{"compound": "Al2CaO6Th", "space_group": "I-42m, tetragonal", "method": "r²SCAN", "magnetization M [μB per atom]": 0.00}
{"compound": "YNi2In", "space_group": "Pmma", "method": "r²SCAN", "mass density [g cm⁻³]": 7.56, "crystal binding energy relative to isolated atoms [eV/atom]": 4.42, "density of states at the Fermi energy [per eV per atom]": 0.69}
{"compound": "F7In2Tl", "space_group": "Cmmm, orthorhombic", "method": "r²SCAN, harmonic", "min. optical phonon freq. at Γ (DFT-r2SCAN, neg. if imag.) [1/cm]": 30, "highest zone-centre mode frequency from r²SCAN, neglecting LO–TO splitting [1/cm]": 531, "lowest wavenumber of the cell-doubling phonons calculated with r2SCAN (negative if imaginary) [1/cm]": -39, "r2SCAN imaginary soft-mode frequency (most negative value, 0 if none) [1/cm]": -39, "max. phonon freq. (r2SCAN) [1/cm]": 584}
{"compound": "InSe6Si2Tl", "space_group": "P1, triclinic", "method": "r²SCAN+rVV10", "mean atomic volume [Å³/atom]": 27.4}
{"compound": "CdO4Ru2", "space_group": "I4_1/amd, tetragonal", "method": "r²SCAN", "mean atomic volume [Å³/atom]": 11.8}
{"compound": "BaCoO2", "space_group": "P3121", "method": "r²SCAN", "mass density [g cm⁻³]": 5.72, "ΔE vs. competing phases [meV/atom]": 12, "crystal binding energy relative to isolated atoms [eV/atom]": 5.12}
{"compound": "KInPo2", "space_group": "I4/mcm", "method": "GGA-PBE", "enthalpy of formation [eV/atom]": -0.55}
{"compound": "Co3Y", "space_group": "R-3m, rhombohedral", "method": "r²SCAN", "maximum local magnetic moment [Bohr magnetons]": 1.87, "magnetization [T]": 0.80, "magnitude of the spin polarization at the Fermi level [%]": 51, "FM stabilisation energy against the most favourable competing order [meV per magnetic atom]": 62, "lab value": "ordered moment = 0.4 μB (single crystal, for Co, polarised neutron diffraction), saturation moment per atom = 0.38 μB (crystalline, average Co moment)"}
{"compound": "Cs2PbSnTe4", "space_group": "I-42m, tetragonal", "method": "HSE", "calculated minimum direct energy gap [eV]": 1.85}
{"compound": "AlBaF7Zn", "space_group": "I4mm, tetragonal", "method": "r²SCAN+rVV10", "enthalpy of formation [eV/atom]": -3.44}
{"compound": "Pd4Sn2Sr", "space_group": "I4/mcm, tetragonal", "method": "GGA-PBE", "magnetization M [μB per atom]": 0.00}
{"compound": "FOTi", "space_group": "Pmn2_1, orthorhombic", "method": "r²SCAN+U", "mass density [g cm⁻³]": 3.92, "ΔE vs. competing phases [meV/atom]": -15, "lab value": "FOTi (rutile, P42/mnm): density = 4.22 g/cm³ (X-ray density, X-ray cell)"}
{"compound": "F13K5Th2", "space_group": "Amm2, orthorhombic", "method": "an optimally tuned hybrid (PBE-based)", "tuned short-range Fock exchange fraction α [%]": 46.5, "quadratic spread of the Wannier function used to tune the functional [Å²]": 0.95}
{"compound": "AgO5Rb3Sn", "space_group": "P-1, triclinic", "method": "r²SCAN+rVV10", "mass density [g cm⁻³]": 4.73, "ΔE vs. competing phases [meV/atom]": 41, "crystal binding energy relative to isolated atoms [eV/atom]": 3.70}
{"compound": "O7Tl2U2", "space_group": "C2/m, monoclinic", "method": "r²SCAN", "K0 [GPa]": 50}
{"compound": "PbMg2Cl6", "space_group": "P-31m", "method": "HSEsol", "mean atomic volume [Å³/atom]": 24.6}